{"compound": "CuBa2O2F", "space_group": "R-3m, rhombohedral", "method": "GGA-PBEsol", "shear modulus (Hill average) [GPa]": 13.43, "Young's modulus (Hill average) [GPa]": 36.97, "elastic constant C11 [GPa]": 81.61, "elastic constant C12 [GPa]": 53.88, "elastic constant C13 [GPa]": 38.52}
{"compound": "AlNi6Mg5", "space_group": "Immm, orthorhombic", "method": "HSE", "density of states within about 0.4 eV of the Fermi level [states/eV per atom]": 0.353}
{"compound": "B20-type manganese monogermanide", "system": "(111) biaxial strain, ε = +1%", "method": "GGA-PBEsol", "magnetic moment [μB/atom]": 0.95, "experimental value": "unstrained MnGe (B20, P213): saturation moment per atom = 0.95 μB (in a saturating field, 5 K, approximate; field-induced technical saturation above about 13 T, helimagnet, magnetization curves)"}
{"compound": "IrRhBaSi2", "space_group": "I-4m2, tetragonal", "method": "LDA", "density of states within about 0.2 eV of the Fermi level [states/eV per atom]": 0.269}
{"compound": "BiTeSe3", "space_group": "P21/m, monoclinic", "system": "under 6 GPa pressure", "method": "WC", "density of states within about 0.2 eV of the Fermi level [states/eV per atom]": 0.136}
{"compound": "B2PAs", "space_group": "R3m, rhombohedral", "system": "(10-10) biaxial strain, ε = +1.2%", "method": "MACE-MPA-0 (machine-learned potential)", "energy relative to the unstrained cell [meV/atom]": 3.818, "mean in-plane stress, positive in tension [GPa]": 3.906}
{"compound": "LaBa2SbO6", "space_group": "R-3, rhombohedral", "system": "(0001) biaxial strain, ε = -1%", "method": "rSCAN", "calculated smallest direct gap [eV]": 4.971}
{"compound": "NiPdCo2Fe4", "space_group": "P4mm, tetragonal", "method": "r²SCAN", "magnetic moment [μB/atom]": 2.07}
{"compound": "Zr2NbSi2", "space_group": "P4/mbm", "system": "-3.6% uniaxial strain along [110], other dimensions held", "method": "SG4", "density of states within about 0.2 eV of the Fermi level [states/eV per atom]": 0.402, "energy relative to the unstrained cell [meV/atom]": 24.90, "uniaxial stress, positive in tension [GPa]": -12.94}
{"compound": "Sc5Ge3", "space_group": "P63/mcm, hexagonal", "system": "(0001) biaxial strain, ε = +1.5%", "method": "r2SCAN+SOC", "remark": "doubtful: the average over energy may be far from the value at the Fermi level itself, and can even change the other way", "density of states within about 0.4 eV of the Fermi level [states/eV per atom]": 0.611}
{"compound": "C6H5IN2", "space_group": "P-1", "method": "rVV10", "lowest optical phonon at the zone centre (negative if imaginary) [cm⁻¹]": 30.27}
{"compound": "C32H30O8S2", "space_group": "P-1, triclinic", "system": "under 0.5 GPa pressure", "method": "v2-sregTM", "remark": "doubtful: the result may have an error that comes from the set-up or the analysis", "electron effective mass [m_e]": 4.11}
{"compound": "Ga4La5", "space_group": "C2/m, monoclinic", "system": "at the lattice parameters of La5Si4", "method": "HSE", "calculated band gap [eV]": 0.00}
{"compound": "Ba4Bi2S", "space_group": "I4/mmm", "system": "at 4.5 GPa", "method": "HSE", "calculated band gap [eV]": 0.97}
{"compound": "zirconium molybdate (ZrMo2O8)", "space_group": "P-3m1, trigonal", "system": "+2% uniaxial strain parallel to [1-100]", "method": "vdW-DF-C09", "remark": "doubtful", "hole mass (harmonic mean over directions) [m_e]": 3.958}
{"compound": "MoTa3N2", "space_group": "P3m1, trigonal", "system": "(0001) biaxial strain, ε = +3%", "method": "r²SCAN", "volume [Å³/atom]": 13.4}
{"compound": "Ba2GaVO6", "space_group": "Fm-3m", "system": "on the lattice of Ba2GaNbO6", "method": "DD-RSH-CAM", "calculated smallest direct gap [eV]": 3.596}
{"compound": "NbVRu3Si2", "space_group": "R3m", "system": "+1% biaxial strain in the (0001) plane", "method": "r²SCAN", "strain normal to the (0001) plane [%]": -0.821}
{"compound": "C4H10N4O2", "space_group": "P21/c, monoclinic", "system": "+1.8% shear deformation between [010] and [001]", "method": "rVV10", "calculated smallest direct gap [eV]": 4.174}
{"compound": "C26H16O2", "space_group": "P21/c, monoclinic", "system": "+3% (010) biaxial strain, out-of-plane dimension fixed", "method": "r2SCAN+D3(BJ)-ATM", "electron effective mass [m_e]": 2.07}
{"compound": "silver thiophosphate (Ag3PS4)", "space_group": "Pmn21, orthorhombic", "method": "HSE", "calculated band gap [eV]": 2.28, "experimental value": "band gap = 2.43 eV (powder, diffuse reflectance)"}
{"compound": "AuCu2Mg", "space_group": "I-4m2", "method": "r²SCAN", "density of states within about 0.2 eV of the Fermi level [states/eV per atom]": 0.290, "mean Fermi velocity [10⁵ m/s]": 11.27}
{"compound": "C10H18", "space_group": "P21/c, monoclinic", "system": "under 1 GPa pressure", "method": "DD-r2SCANH", "calculated smallest direct gap [eV]": 9.664}
{"compound": "FeMnV2Ta4", "space_group": "P4/mmm, tetragonal", "method": "GGA-PBEsol", "calculated band gap [eV]": 0.00}
{"compound": "Al2Ni7", "space_group": "P-3m1, trigonal", "method": "PET-OMat-S (machine-learned potential)", "remark": "without LO-TO splitting", "highest zone-center phonon [cm-1]": 331}
{"compound": "B4BiAsSb2", "space_group": "Amm2, orthorhombic", "system": "(001) biaxial strain, ε = +1.6%", "method": "LDA", "onset of strong absorption (10 per μm) [eV]": 2.403, "reflectance at 589 nm [%]": 38.33, "refractive index at 589 nm": 4.247, "extinction coefficient at 589 nm": 0.126, "refractive index at 193 nm": 1.344, "extinction coefficient at 193 nm": 3.135}
{"compound": "LaLi3Al2", "space_group": "P6/mmm", "system": "+1% uniaxial strain along [11-20], other dimensions held", "method": "revTPSS", "remark": "doubtful: the cells may differ in a second way, such as a distortion that only some of them made, so their differences needn't come from the stated change", "density of states within about 0.2 eV of the Fermi level [states/eV per atom]": 0.728}
{"compound": "AuPd3Fe2", "space_group": "P4/mmm, tetragonal", "system": "NSP calculation", "method": "r²SCAN", "remark": "doubtful: it includes the strain energy of another functional's geometry", "energy relative to the ferromagnetic start [meV per Fe atom]": 1778}
{"compound": "W4Ta5", "space_group": "P-3m1, trigonal", "system": "at the lattice parameters of Cr5W4", "method": "r²SCAN", "density of states within about 0.2 eV of the Fermi level [states/eV per atom]": 0.444}
{"compound": "WUN4", "space_group": "P4/mmm, tetragonal", "method": "SG4", "remark": "without LO-TO splitting", "highest zone-center phonon [cm-1]": 734}
{"compound": "InNbHfC", "space_group": "P-3m1, trigonal", "method": "HSE", "formation energy [eV/atom]": -0.70}
{"compound": "ScCsSSe", "space_group": "R3m, rhombohedral", "method": "SevenNet-l3i5 (machine-learned potential)", "formation energy [eV/atom]": -1.63}